Computed values

With r²SCAN, we obtain for Ca2GeSiN4 in I-4, tetragonal a theoretical change in the smallest direct energy gap per unit volumetric strain of -5.27 eV and a bulk modulus under hydrostatic loading of 124 GPa.
Calculations on Ba2ScO3Cl in P4/nmm, tetragonal with r²SCAN yield a theoretical change in the smallest direct energy gap per unit volumetric strain of 0.62 eV and a bulk modulus under hydrostatic loading of 69.1 GPa.
With r2SCAN+rVV10, we obtain for Ba2ZnSb2 in Cmc21 a theoretical change in the smallest direct energy gap per unit volumetric strain of -1.60 eV and a bulk modulus under hydrostatic loading of 33.9 GPa.
With r²SCAN, we obtain for In10SnS14 in Pm, monoclinic a theoretical change in the smallest direct energy gap per unit volumetric strain of 1.92 eV and a bulk modulus under hydrostatic loading of 39.2 GPa.
With r2SCAN+rVV10, we obtain for C18H16CdN14O2 in P-1, triclinic a theoretical change in the smallest direct energy gap per unit volumetric strain of 2.18 eV and a bulk modulus under hydrostatic loading of 18.5 GPa.
Calculations on C6H6NO8PrS in P-1, triclinic with r2SCAN+rVV10 (remark: 4f levels left out) yield a theoretical change in the smallest direct energy gap per unit volumetric strain of -0.61 eV and a bulk modulus under hydrostatic loading of 38.9 GPa.
With r²SCAN, we obtain for Lu2O2S in P-3m1 a theoretical change in the smallest direct energy gap per unit volumetric strain of -3.28 eV and a bulk modulus under hydrostatic loading of 137 GPa.
Calculations on InGa2AlS6 in C2/c, monoclinic with r²SCAN yield a theoretical change in the smallest direct energy gap per unit volumetric strain of -5.92 eV and a bulk modulus under hydrostatic loading of 75.3 GPa.
With r2SCAN+rVV10, we obtain for ZnGe2F6 in C2/c, monoclinic a theoretical change in the smallest direct energy gap per unit volumetric strain of -0.51 eV and a bulk modulus under hydrostatic loading of 11.3 GPa.
Calculations on Bi3B6O14 in P1 with r²SCAN yield a theoretical change in the smallest direct energy gap per unit volumetric strain of -5.89 eV and a bulk modulus under hydrostatic loading of 68.6 GPa.
With r2SCAN+rVV10, we obtain for copper(II) phosphinate (Cu(H2PO2)2) in P2_1/c, monoclinic a theoretical change in the smallest direct energy gap per unit volumetric strain of 2.68 eV, a volume scaling exponent of the magnetic moment of 0.06 and a bulk modulus under hydrostatic loading of 22.3 GPa.
With r2SCAN+U, we obtain for Li2NiW2O8 in P-1 a theoretical change in the smallest direct energy gap per unit volumetric strain of 0.49 eV, a volume scaling exponent of the magnetic moment of 0.02 and a bulk modulus under hydrostatic loading of 125 GPa.
Calculations on Cu(O2)F in Pmn2_1, orthorhombic with r²SCAN yield a theoretical change in the smallest direct energy gap per unit volumetric strain of 0.58 eV, a volume scaling exponent of the magnetic moment of 0.93 and a bulk modulus under hydrostatic loading of 91.5 GPa.
As measured, In2O3 (Ia-3) has a bulk modulus of 184 GPa (powder, synchrotron XRD in diamond anvil cell at room temperature). With r²SCAN, we obtain for diindium trioxide (In2O3) in Pnma, orthorhombic a theoretical change in the smallest direct energy gap per unit volumetric strain of -5.43 eV and a bulk modulus under hydrostatic loading of 87.1 GPa.
Calculations on Mg2SnF6 in P-31m, trigonal with r²SCAN yield a theoretical change in the smallest direct energy gap per unit volumetric strain of 4.42 eV and a bulk modulus under hydrostatic loading of 73.4 GPa.
Calculations on Zn2NF in Pna21 with r²SCAN yield a theoretical change in the smallest direct energy gap per unit volumetric strain of -1.00 eV and a bulk modulus under hydrostatic loading of 38.9 GPa.
With r²SCAN, we obtain for calcium thiosilicate (Ca2SiS4) in P2_1, monoclinic a theoretical change in the smallest direct energy gap per unit volumetric strain of 1.50 eV and a bulk modulus under hydrostatic loading of 43.0 GPa.
Calculations on 4H-stannic selenide with r2SCAN+rVV10 yield a theoretical change in the smallest direct energy gap per unit volumetric strain of 2.29 eV and a bulk modulus under hydrostatic loading of 24.9 GPa.
With r²SCAN, we obtain for ZnZrNb2O8 in P2, monoclinic a theoretical change in the smallest direct energy gap per unit volumetric strain of -0.56 eV and a bulk modulus under hydrostatic loading of 161 GPa.
Calculations on Dy2Te4SO14 in P-1, triclinic with r²SCAN (remark: 4f levels left out) yield a theoretical change in the smallest direct energy gap per unit volumetric strain of 0.71 eV and a bulk modulus under hydrostatic loading of 51.3 GPa.
With r²SCAN, we obtain for thallium triborate (TlB3O5) in C2/c, monoclinic a theoretical change in the smallest direct energy gap per unit volumetric strain of -2.55 eV and a bulk modulus under hydrostatic loading of 52.1 GPa.
With r²SCAN, we obtain for Li2PbGeS4 in I-42m, tetragonal a theoretical change in the smallest direct energy gap per unit volumetric strain of -1.10 eV and a bulk modulus under hydrostatic loading of 45.2 GPa.
With r²SCAN, we obtain for CuAlGeS4 in I-4, tetragonal a theoretical change in the smallest direct energy gap per unit volumetric strain of -3.30 eV and a bulk modulus under hydrostatic loading of 52.9 GPa.
Calculations on Cu4ZrSe4 in I-42m, tetragonal with r²SCAN yield a theoretical change in the smallest direct energy gap per unit volumetric strain of -2.54 eV and a bulk modulus under hydrostatic loading of 66.6 GPa.
Calculations on Co2MnS4 in Fd-3m with r²SCAN yield a theoretical change in the smallest direct energy gap per unit volumetric strain of 1.10 eV, a volume scaling exponent of the magnetic moment of 0.35 and a bulk modulus under hydrostatic loading of 104 GPa.
Calculations on Ba2Ni3F10 in C2/m, monoclinic with r2SCAN+U yield a theoretical change in the smallest direct energy gap per unit volumetric strain of -0.97 eV, a volume scaling exponent of the magnetic moment of 0.02 and a bulk modulus under hydrostatic loading of 79.7 GPa.
With r²SCAN, we obtain for ScSnO2F in P4mm, tetragonal a theoretical change in the smallest direct energy gap per unit volumetric strain of 6.02 eV and a bulk modulus under hydrostatic loading of 37.8 GPa.
Calculations on Y(ClO4)3 in P63/m with r²SCAN yield a theoretical change in the smallest direct energy gap per unit volumetric strain of -2.94 eV and a bulk modulus under hydrostatic loading of 31.8 GPa.
Calculations on LaAg5S4 in C2/m, monoclinic with r²SCAN yield a theoretical change in the smallest direct energy gap per unit volumetric strain of 1.38 eV and a bulk modulus under hydrostatic loading of 53.8 GPa.
Calculations on Bi6MgO7(PO4)2 in C2, monoclinic with r²SCAN yield a theoretical change in the smallest direct energy gap per unit volumetric strain of -2.65 eV and a bulk modulus under hydrostatic loading of 53.0 GPa.
Calculations on Na2Y2B2TeO10 in P2_1/c, monoclinic with r²SCAN yield a theoretical change in the smallest direct energy gap per unit volumetric strain of -3.32 eV and a bulk modulus under hydrostatic loading of 105 GPa.
With r²SCAN, we obtain for LaNb7O19 in P321, trigonal a theoretical change in the smallest direct energy gap per unit volumetric strain of -4.05 eV and a bulk modulus under hydrostatic loading of 178 GPa.